DFT results

r²SCAN run on Li3In2 intermetallic (R-3m, No. 166) finished: enthalpy of formation = -0.4 eV atom⁻¹; vs lab value: formation enthalpy = -130.5 kJ/mol, or -0.2705 eV/atom (298 K, solution calorimetry in liquid tin)
r²SCAN run on lithium zinc tantalum oxide Li5Zn4Ta7O24 (R3, No. 146) finished: calculated Eg^dir = 3.70 eV
r²SCAN run on strontium lanthanum nickel phosphide SrLaNi4P4 (P4/mmm, No. 123) finished: V/N = 16 Å^3/atom
r²SCAN run on Sr2AlSbO6 (R-3, No. 148) finished: calculated Eg^dir = 3.19 eV
r²SCAN+rVV10 run on potassium zinc phosphide KZnP (P63/mmc, No. 194) finished: wavenumber of the lowest optical phonon at the Γ point = 63 cm^-1, maximum zone-center phonon frequency with LO-TO splitting = 374 cm^-1, average frequency of the IR-active modes = 173 cm^-1
r²SCAN run on NbSe2 (niobium diselenide) (C2/m, No. 12) finished: enthalpy of formation = -1.0 eV atom⁻¹
G0W0 with spin-orbit coupling run on CsBiMo2O8 (Pccm) finished: calculated band-gap energy = 4.1 eV
r²SCAN, of the electrons alone, at long wavelengths run on potassium platinum arsenide K2PtAs2 (Cmcm, No. 63) finished: linear birefringence = 0.913
r²SCAN run on indium titanium sulfide InTiS2 (R-3m, No. 166) finished: r2SCAN square-wire resistivity ρ (w = 8 nm, T = 300 K) = 56.0 micro-ohm cm
r²SCAN+rVV10 run on 2H-SnS2 (P-3m1) finished: calculated offset of the lowest direct gap above the band gap Eg in a free-standing single layer = 0.26 eV, isolated-layer ionization energy IE (work function if metallic) = 7.11 eV, vacuum level difference across the freestanding monolayer = 0.00 eV, calculated bulk-to-monolayer band-gap widening = 0.22 eV, isolated-layer net areal moment density m/A = 0 μB per nm²
r²SCAN+rVV10, for its lowest face run on barium bismuth antimonide Ba2BiSb2 (Immm, No. 71) finished: E_surf = 0.45 J/m2, Φ = 3.79 eV
r²SCAN, with a core hole run on lanthanum gold antimonide LaAuSb2 (P4/nmm, No. 129), element: Au finished: average Au 4f7/2 core-electron binding energy (CEBE) in the core-hole approach = 84.13 eV, range of Au 4f7/2 core-level binding energies across sites = 0.00 eV
r²SCAN+rVV10 run on TlLuTe2 (R-3m) (remark: without LO-TO splitting) finished: highest optical phonon frequency at Γ = 140 cm^-1
r²SCAN run on nickel beryllium silicide Ni4Be3Si3 (P3m1, No. 156) finished: calculated density = 5.29 g cm⁻³, formation energy ΔEcp relative to the most competing phases = 9 meV atom⁻¹, cohesion energy = 4.84 eV atom⁻¹, electronic DOS g(EF) = 0.23 per eV per atom
HSE06 run on cubic antiperovskite Sr3PN finished: calculated band-gap energy = 1.3 eV
HSE06 run on ZnAl2S4 (zinc thioaluminate) (I-4, No. 82) finished: calculated Eg^dir = 4.34 eV